First-principles data

Task: estimate the M06-SX result for a P substitutional on Sb (P_Sb) in GaAl₅As₅Sb (space group P3m1, #156) (site fraction 1/4).
Answer: calculated largest eigenvalue gap in the neighborhood of the Fermi level 1.435 eV and calculated energy of the lowest unoccupied state relative to the highest occupied state 1.435 eV

Task: estimate the HSE06 result for Bi substituting for Pt in Rb2PtTe2 (space group C2/m) (1 in 7).
Answer: calculated largest eigenvalue gap in the neighborhood of the Fermi level 0.862 eV, calculated energy of the lowest unoccupied state relative to the highest occupied state 0.722 eV, total spin moment m_s of the cell 1 Bohr magnetons and largest local magnetic moment (spin contribution) 0.358 Bohr magnetons

Q: What does DD-RSH-CAM give for MgZn₃Se₂Te₂ (space group P3m1, #156)?
A: The calculated largest eigenvalue gap in the neighborhood of the Fermi level is 2.148 eV and the calculated energy of the lowest unoccupied state relative to the highest occupied state is 2.148 eV.

Q: What does HSE06 give for ScSH (space group P6̄m2, #187)?
A: The calculated largest eigenvalue gap in the neighborhood of the Fermi level is 1.731 eV and the calculated energy of the lowest unoccupied state relative to the highest occupied state is 1.731 eV.

Task: estimate the HSE06 result for an As substitutional on Se (As_Se) in a sheet of ZrSeTe (site fraction 1/12).
Answer: calculated largest eigenvalue gap in the neighborhood of the Fermi level 0.294 eV and calculated energy of the lowest unoccupied state relative to the highest occupied state 0.000 eV

Task: estimate the HSE06 result for a Se substitutional on Te (Se_Te) in WMo₂S₅Te (space group P3m1, #156) (site fraction 1/7).
Answer: calculated largest eigenvalue gap in the neighborhood of the Fermi level 0.413 eV and calculated energy of the lowest unoccupied state relative to the highest occupied state 0.413 eV

Q: What does HSE06 give for ZnAl2Te4 (space group P-42m)?
A: The calculated largest eigenvalue gap in the neighborhood of the Fermi level is 2.323 eV and the calculated energy of the lowest unoccupied state relative to the highest occupied state is 2.323 eV.

Task: estimate the HSE06 result for a neutral vacancy on the Sb sublattice (V_Sb) (3-fold site) in a sheet of Sb₂AsS₂ (cell size N_atoms = 30).
Answer: calculated largest eigenvalue gap in the neighborhood of the Fermi level 0.809 eV and calculated energy of the lowest unoccupied state relative to the highest occupied state 0.000 eV

Q: What does HSE06 give for a neutral vacancy on the Ge sublattice (V_Ge) (site 1 of 3) in SrGe₂ (space group Pnma, #62) (cell size N_atoms = 24)?
A: The calculated largest eigenvalue gap in the neighborhood of the Fermi level is 0.303 eV and the calculated energy of the lowest unoccupied state relative to the highest occupied state is 0.303 eV.

Task: estimate the HSE06 result for I substituting for At (4-fold site) in CsCaAt3 (space group Cmcm) (5.56% I).
Answer: calculated largest eigenvalue gap in the neighborhood of the Fermi level 3.684 eV and calculated energy of the lowest unoccupied state relative to the highest occupied state 3.684 eV

Task: estimate the r²SCAN result for a P substitutional on S (P_S) (site 1 of 5) in Cs₂Ba₃Cu₂Sb₂S₁₀ (space group P1̄, #2) (site fraction 1/20).
Answer: calculated largest eigenvalue gap in the neighborhood of the Fermi level 1.005 eV and calculated energy of the lowest unoccupied state relative to the highest occupied state 0.428 eV

Task: estimate the HSE06 result for FeCr₂O₄ (space group Cmcm, #63) (remark: doubtful).
Answer: calculated largest eigenvalue gap in the neighborhood of the Fermi level 2.628 eV
Experimentally, FeCr2O4 (Fddd) has a band gap of 2.5 eV (single crystal, 10 K, optical conductivity onset from reflectivity).

Q: What does DSH give for a Mn substitutional on Cu (Mn_Cu) in chalcopyrite CuAlTe₂ (site fraction 1/8)?
A: The calculated largest eigenvalue gap in the neighborhood of the Fermi level is 1.981 eV, the calculated energy of the lowest unoccupied state relative to the highest occupied state is 0.000 eV, the total spin moment m_s of the cell is 4 Bohr magnetons and the largest local magnetic moment (spin contribution) is 4.580 Bohr magnetons.
Experiment gives undoped CuAlTe2 (I-42d) a band gap of 2.18 eV (single crystal, 80 K, absorption edge from transmission and reflection).

Task: estimate the HISS result for a neutral native Zn interstitial (Znᵢ) in Mg₂Zn₄S₃Se₃ (space group Pm, #6) (cell size N_atoms = 24).
Answer: calculated largest eigenvalue gap in the neighborhood of the Fermi level 1.288 eV and calculated energy of the lowest unoccupied state relative to the highest occupied state 1.194 eV

Q: What does HSEsol give for an Y substitutional on Sr (Y_Sr) in SrSc₂TiO₆ (space group Pmn2₁, #31) (site fraction 1/4)?
A: The calculated largest eigenvalue gap in the neighborhood of the Fermi level is 2.801 eV, the calculated energy of the lowest unoccupied state relative to the highest occupied state is 2.018 eV, the total spin moment m_s of the cell is 1 Bohr magnetons and the largest local magnetic moment (spin contribution) is 0.730 Bohr magnetons.

Q: What does r2SCAN+SOC give for a Sc substitutional on Lu (Sc_Lu) in Lu₃Au₃Sb₄ (space group I4̄3d, #220) (site fraction 1/12)?
A: The calculated largest eigenvalue gap in the neighborhood of the Fermi level is 0.705 eV and the calculated energy of the lowest unoccupied state relative to the highest occupied state is 0.705 eV.

Task: estimate the AM05 result for an Ag substitutional on Mg (Ag_Mg) in cubic MgO₂ (site fraction 1/16).
Answer: calculated largest eigenvalue gap in the neighborhood of the Fermi level 2.614 eV and calculated energy of the lowest unoccupied state relative to the highest occupied state 0.000 eV
Experiment gives MgO2 (Pa-3) an optical gap of 4.41 eV (nanostructure, UV-Vis absorption).

Q: What does r2SCANh give for neutral interstitial O (Oᵢ) in ZrSSe (space group P6₃mc, #186) (cell size N_atoms = 24)?
A: The calculated largest eigenvalue gap in the neighborhood of the Fermi level is 1.532 eV and the calculated energy of the lowest unoccupied state relative to the highest occupied state is 1.532 eV.
When undoped ZrSSe (alloy, P-3m1) is measured, the band gap is 1.32 eV (optical absorption).

Task: estimate the TASK result for Hg₃Zn₃SeTe₅ (space group Pm, #6).
Answer: calculated largest eigenvalue gap in the neighborhood of the Fermi level 0.673 eV and calculated energy of the lowest unoccupied state relative to the highest occupied state 0.673 eV

Q: What does mBJ give for a neutral vacancy on the Pb sublattice (V_Pb) (site 1 of 4) in Pb₄SnSe₂Te₃ (space group Cm, #8) (cell size N_atoms = 30)?
A: The calculated largest eigenvalue gap in the neighborhood of the Fermi level is 0.764 eV and the calculated energy of the lowest unoccupied state relative to the highest occupied state is 0.161 eV.

Task: estimate the r2SCAN+rVV10+SOC result for a Zr substitutional on La (Zr_La) in LiLa₂O₃H (space group Immm, #71) (10% Zr substitution).
Answer: calculated largest eigenvalue gap in the neighborhood of the Fermi level 2.133 eV and calculated energy of the lowest unoccupied state relative to the highest occupied state 0.000 eV

Q: What does HSE06 give for a neutral vacancy on the Al sublattice (V_Al) (site 4 of 5) in Ga₂Al₅As₇ (space group R3m, #160) (cell size N_atoms = 42)?
A: The calculated largest eigenvalue gap in the neighborhood of the Fermi level is 1.093 eV and the calculated energy of the lowest unoccupied state relative to the highest occupied state is 0.000 eV.

Q: What does HSE06 give for beta-FeSO₄?
A: The calculated largest eigenvalue gap in the neighborhood of the Fermi level is 4.009 eV, the calculated energy of the lowest unoccupied state relative to the highest occupied state is 4.009 eV and the largest local magnetic moment (spin contribution) is 3.570 Bohr magnetons.
In experiments on FeSO4 (CrVO4 type, Cmcm), the ordered moment is 4.1 μB (for Fe).

Task: estimate the HSE06 result for a Cr substitutional on Cd (Cr_Cd) in wurtzite CdSe (space group P6₃mc, #186) (site fraction 1/18) (remark: doubtful).
Answer: calculated largest eigenvalue gap in the neighborhood of the Fermi level 1.152 eV and calculated energy of the lowest unoccupied state relative to the highest occupied state 1.152 eV
Experimentally, undoped CdSe (P63mc) has a band gap of 1.7 eV (300 K).